CsAlBr4 (Pnma): calculated and measured properties

### Volume
| source | value | notes |
|---|---|---|
| PET-OMAD-S (machine-learned potential) | 37.33 Å³/atom | calculated |
| WC | 36.82 Å³/atom | calculated |
| r2SCAN+rVV10 | 36.49 Å³/atom | calculated |
| DFT (PBEsol) | 37.2 Å³/atom | calculated |
| DFT (PBE) | 41.75 Å³/atom | calculated |
| PET-OMAD-S+D3(BJ) (machine-learned potential) | 34.28 Å³/atom | calculated |
| measured | 38.05 Å³/atom | 293 K, diffraction |